Calculated properties

Q: What does DFT-LDA give for Si2GeSn in R3m?
A: The mean density of states in a window of roughly ±0.2 eV centred on E$_F$ is 0.071 states/eV per atom.

Q: What does RPBE give for NiPbS$_2$ in P$\bar{3}$m1?
A: The mean density of states in a window of roughly ±0.2 eV centred on E$_F$ is 0.564 states/eV per atom and the ⟨v$_F$⟩ is 4.436 10⁵ m/s.

Q: What does DFT (PBEsol) give for Ta3WC4 in R-3m (at 20 GPa)?
A: The mean density of states in a window of roughly ±0.2 eV centred on E$_F$ is 0.318 states/eV per atom.

Q: What does vdW-DF give for Al$_2$NI in P$\bar{6}$m2?
A: The mean density of states in a window of roughly ±0.2 eV centred on E$_F$ is 0.193 states/eV per atom.

Task: estimate the DFT-LDA result for Ge2VSbTe5 in P3m1.
Answer: mean density of states in a window of roughly ±0.2 eV centred on E$_F$ 0.429 states/eV per atom, spin polarization around the Fermi energy 90.35 % and maximum spin magnetic moment on a single atom 2.563 μB

Q: What does LAK give for Cd$_3$Se$_2$Te in Immm?
A: The mean density of states in a window of roughly ±0.2 eV centred on E$_F$ is 0.106 states/eV per atom.

Q: What does RPBE give for TiLi$_2$Al in Fm$\bar{3}$m?
A: The mean density of states in a window of roughly ±0.2 eV centred on E$_F$ is 0.627 states/eV per atom, the ⟨v$_F$⟩ is 3.135 10⁵ m/s, the VRH shear modulus G is 44.34 GPa, the Young's modulus (Voigt–Reuss–Hill average) is 105.8 GPa, the elastic constant C$_{11}$ is 86.14 GPa and the elastic constant C$_{12}$ is 43.20 GPa.

Q: What does DFT (PBE) give for RuAg in P$\bar{6}$m2?
A: The mean density of states in a window of roughly ±0.2 eV centred on E$_F$ is 1.196 states/eV per atom, the spin polarization around the Fermi energy is 6.97 % and the maximum spin magnetic moment on a single atom is 0.901 μB.

Q: What does BLYP give for RuVO$_4$ in Cmmm (+3% biaxial strain in the (001) plane, other dimensions held)?
A: The mean density of states in a window of roughly ±0.2 eV centred on E$_F$ is 0.581 states/eV per atom.

Q: What does DFT (PBE) give for PdAu$_2$Ag$_2$Sb in P$\bar{4}$m2?
A: The mean density of states in a window of roughly ±0.2 eV centred on E$_F$ is 0.408 states/eV per atom.

Task: estimate the LAK result for Sr$_2$Ag$_2$CTe in P$\bar{6}$m2 (remark: doubtful).
Answer: mean density of states in a window of roughly ±0.2 eV centred on E$_F$ 0.030 states/eV per atom

Q: What does WC give for FeCoNi in P2/m (-0.8% uniaxial strain along [001])?
A: The mean density of states in a window of roughly ±0.2 eV centred on E$_F$ is 0.831 states/eV per atom, the spin polarization around the Fermi energy is -59.82 % and the maximum spin magnetic moment on a single atom is 2.640 μB.

Measurements on Mg (P63/mmc) find a shear modulus of 17.3 GPa (single crystal, Hill average of measured single-crystal constants). Measurements on Mg (hcp, P63/mmc) find a Young's modulus of 44.1 GPa.
Task: estimate the r2SCAN+D4 result for Mg in Fm-3m.
Answer: mean density of states in a window of roughly ±0.2 eV centred on E$_F$ 0.438 states/eV per atom, ⟨v$_F$⟩ 11.53 10⁵ m/s, VRH shear modulus G 16.16 GPa, Young's modulus (Voigt–Reuss–Hill average) 42.66 GPa, elastic constant C$_{11}$ 47.79 GPa and elastic constant C$_{12}$ 35.27 GPa

Q: What does WC give for ε-Ti$_2$N in P4$_2$/mnm?
A: The mean density of states in a window of roughly ±0.2 eV centred on E$_F$ is 0.498 states/eV per atom.

Q: What does PBEsol+U give for HfVTiO$_6$ in P3m1 (at 10 GPa)?
A: The mean density of states in a window of roughly ±0.2 eV centred on E$_F$ is 0.241 states/eV per atom, the spin polarization around the Fermi energy is 99.99 % and the maximum spin magnetic moment on a single atom is 1.094 μB.

Task: estimate the r2SCAN+rVV10 result for TiReSe$_4$ in P$\bar{6}$m2 (at 1.5 GPa).
Answer: mean density of states in a window of roughly ±0.2 eV centred on E$_F$ 0.710 states/eV per atom

Q: What does LAK give for InAlO$_3$ in Pm$\bar{3}$m?
A: The mean density of states in a window of roughly ±0.2 eV centred on E$_F$ is 0.142 states/eV per atom.

Q: What does DFT (PBE) give for HfTi$_3$Si$_2$Ge$_2$ in Pm (-3.6% uniaxial strain along [100])?
A: The mean density of states in a window of roughly ±0.2 eV centred on E$_F$ is 0.294 states/eV per atom, the strain energy is 16.38 meV/atom and the uniaxial normal stress (compression negative) is -8.966 GPa.

Q: What does RPBE give for CaMn$_2$SbBi in P3m1 (remark: doubtful)?
A: The mean density of states in a window of roughly ±0.2 eV centred on E$_F$ is 0.325 states/eV per atom.

Q: What does DFT (PBE) give for Ta$_3$TiC$_4$ in Pmmm (+3% uniaxial strain along [010]) (remark: doubtful: the k-mesh, or the interpolation on it, may be too coarse)?
A: The mean density of states in a window of roughly ±0.2 eV centred on E$_F$ is 0.338 states/eV per atom.

Q: What does DFT (PBEsol) give for Li$_3$Al$_2$Bi$_2$ in C2/m (-2.4% biaxial strain in the (100) plane, other dimensions held)?
A: The mean density of states in a window of roughly ±0.2 eV centred on E$_F$ is 0.221 states/eV per atom and the avg. in-plane stress (+ = tension) is -1.976 GPa.

Experiment gives unstrained Fe2AlB2 (Cmmm) an ordered moment of 1.19 μB (powder, for Fe, 2 K, saturation magnetization per Fe atom).
Q: What does DFT (PBE) give for Fe$_2$AlB$_2$ in Cmmm (+1% biaxial strain in the (100) plane, other dimensions held)?
A: The mean density of states in a window of roughly ±0.2 eV centred on E$_F$ is 0.367 states/eV per atom, the spin polarization around the Fermi energy is -4.92 %, the maximum spin magnetic moment on a single atom is 1.397 μB, the strain energy is 2.543 meV/atom and the avg. in-plane stress (+ = tension) is 4.542 GPa.

Task: estimate the WC result for rhombohedral Bi (+3% shear strain between [0001] and [11-20]) (remark: doubtful: the average over energy may be far from the value at the Fermi level itself, and can even change the other way).
Answer: mean density of states in a window of roughly ±0.2 eV centred on E$_F$ 0.087 states/eV per atom

Task: estimate the PBE+D3(BJ) result for FeB$_3$N$_4$ in P$\bar{6}$m2 (at 1 GPa).
Answer: mean density of states in a window of roughly ±0.2 eV centred on E$_F$ 0.167 states/eV per atom

Q: What does PBEsol+U give for InAgO in Cmme (remark: doubtful)?
A: The mean density of states in a window of roughly ±0.2 eV centred on E$_F$ is 0.070 states/eV per atom.

Q: What does PW91 give for BaSrMo$_2$O$_6$ in P4/mmm (remark: doubtful)?
A: The mean density of states in a window of roughly ±0.2 eV centred on E$_F$ is 0.358 states/eV per atom.

Q: What does DFT (PBEsol) give for CsSn$_4$As$_3$ in P4/mmm?
A: The mean density of states in a window of roughly ±0.2 eV centred on E$_F$ is 0.290 states/eV per atom.

Q: What does DFT (PBEsol) give for Sb$_2$RuAlO$_6$ in C2/m?
A: The mean density of states in a window of roughly ±0.2 eV centred on E$_F$ is 0.344 states/eV per atom, the spin polarization around the Fermi energy is -21.03 % and the maximum spin magnetic moment on a single atom is 0.456 μB.

Q: What does DFT (PBE) give for Zr$_5$CN$_4$ in R$\bar{3}$m (+1.6% biaxial strain in the (10-10) plane)?
A: The mean density of states in a window of roughly ±0.2 eV centred on E$_F$ is 0.326 states/eV per atom.

Task: estimate the DFT (PBEsol) result for tetragonal LaC$_2$.
Answer: mean density of states in a window of roughly ±0.2 eV centred on E$_F$ 0.331 states/eV per atom and ⟨v$_F$⟩ 7.471 10⁵ m/s

Task: estimate the DFT-LDA result for Pt$_3$PdGe$_2$Si$_2$ in Pm (-0.75% biaxial strain in the (010) plane).
Answer: mean density of states in a window of roughly ±0.2 eV centred on E$_F$ 0.247 states/eV per atom, strain energy 1.251 meV/atom and avg. in-plane stress (+ = tension) -1.707 GPa

Task: estimate the r2SCAN+rVV10 result for FeSe in P4/nmm (remark: doubtful).
Answer: mean density of states in a window of roughly ±0.2 eV centred on E$_F$ 0.721 states/eV per atom and ⟨v$_F$⟩ 2.561 10⁵ m/s